r2SCAN+rVV10 predicts that CaPbCl₄ in P4/mmm, no. 123 has a volume of 26 Å³/atom.
r²SCAN predicts that SrHg2BeS4 in I-42m has a volume of 22 Å³/atom.
r2SCAN+rVV10 gives Li2SeCl6 in P-31m a volume of 22 Å³/atom.
r²SCAN predicts that Rb₂HfF₆ in Fm-3m, no. 225 has a volume of 19 Å³/atom. Experiment gives Rb2HfF6 (P-3m1) a volume of 17.43 Å³/atom (diffraction).
r²SCAN gives Tl₂Cu₂Sn₃Se₈ in C2/m, no. 12 a volume of 28 Å³/atom.
PBE gives Au₃InBi₂ in P3m1, no. 156 a volume of 26 Å³/atom.
r2SCAN+rVV10 predicts that Hg2CdZnSe4 in I-4 has a volume of 27 Å³/atom.
HSE06 gives PtGaSe in P2₁/c, no. 14 a volume of 19 Å³/atom.
optB86b-vdW predicts that Ti₂NS₂I in P2₁/m, no. 11 has a volume of 21 Å³/atom.
r²SCAN predicts that Pr4O4TeSe in P4/mmm has a volume of 21 Å³/atom.
r2SCAN+rVV10 gives Ti2Mo3Si3 in Cmcm a volume of 15 Å³/atom.
r2SCAN+rVV10 predicts that TlF in P4/nmm, no. 129 has a volume of 20 Å³/atom. When TlF (P4/nmm) is measured, the volume is 21.91 Å³/atom (diffraction).
r²SCAN gives TlSr2FeO5 in P4/mmm a volume of 14 Å³/atom.
r²SCAN predicts that CaPtP in I4₁md, no. 109 has a volume of 20 Å³/atom.
PBE gives Tl₂Sn₂Se₃ in R-3m, no. 166 a volume of 31 Å³/atom.
PBE gives Sc₂NbSb₃ in R-3m, no. 166 a volume of 25 Å³/atom.
r²SCAN gives monoclinic BaBiO3 in C2/m a volume of 17 Å³/atom. Measurements on it find a volume of 16.42 Å³/atom (diffraction).
r2SCAN+rVV10 gives Sr₂PtBi in I4/mmm, no. 139 a volume of 29 Å³/atom.
r2SCAN+rVV10 predicts that CuTh₂N₃ in Immm, no. 71 has a volume of 17 Å³/atom.
r²SCAN gives Ti2SnAs in P-6m2 a volume of 20 Å³/atom.
r2SCAN+rVV10 predicts that ZnHfN₂ in P3m1, no. 156 has a volume of 12 Å³/atom.
r2SCAN+rVV10 gives SrBeSi in Immm a volume of 22 Å³/atom.
r2SCAN+rVV10 predicts that PbHgSiTe4 in I-4 has a volume of 32 Å³/atom.
r2SCAN+rVV10 predicts that LiMnSb in F-43m has a volume of 22 Å³/atom.